Calculated properties

At the DFT-PBEsol level, NaLiPd₆ in C2/m, monoclinic ((001) in-plane biaxial strain of +2%) shows a cell volume per atom of 14.9 Å³ per atom.

At the GFN1-xTB (tight binding) level, SnSi₅Ge₆ in P3m1, trigonal shows a K_0 of 72 GPa.

According to DFT-PBE, InScO₃ in P6₃/mmc, hexagonal (lattice parameters set to InAlO₃ values) has a calculated band-gap energy of 3.23 eV.

At the DFT-r2SCAN level, δ′-NbN shows a C13 of 164.4 GPa, a C33 of 666.2 GPa, a C44 of 210.9 GPa, a Hill-averaged Poisson ratio of 0.238, a longitudinal sound speed in the polycrystalline material of 8.611 km/s and a transverse acoustic velocity v_T in polycrystalline form of 5.049 km/s. Experimentally, NbN (hexagonal epsilon-NbN, P63/mmc) has a Poisson's ratio of 0.272 (ceramic, 300 K, ultrasonic interferometry), a longitudinal speed of sound of 8.77 km/s (ceramic, 300 K, ultrasonic interferometry) and a transverse speed of sound of 4.91 km/s (ceramic, 300 K, ultrasonic interferometry).

At the DFT-PBE level, Pb₂SnTiO₆ in P4mm, tetragonal shows a lattice parameter a of 5.662 angstrom, a crystal density of 8.104 g cm⁻³ and a mean nearest-neighbor separation of 2.063 angstrom.

At the DFT-PBEsol level, Hf2ZrTiN4 in P2/m (+2% biaxial strain in the (001) plane) shows a longest Hf bond length in the first coordination shell of 2.262 angstrom and an out-of-plane strain normal to (001) of -1.609 %.

According to r2SCAN+rVV10, MgCdO2 in P4mm (on the lattice of MgGeO2) has an average DOS within approximately ±0.2 eV of the Fermi level of 0.221 states/eV per atom and a mean magnitude of the group velocity on the Fermi surface of 3.500 10⁵ m/s.

According to SevenNet-l3i5 (machine-learned potential), LiSbSeTe in P3m1 has a lowest Γ-point phonon frequency excluding acoustic modes (imaginary reported as negative) of 50.33 cm⁻¹.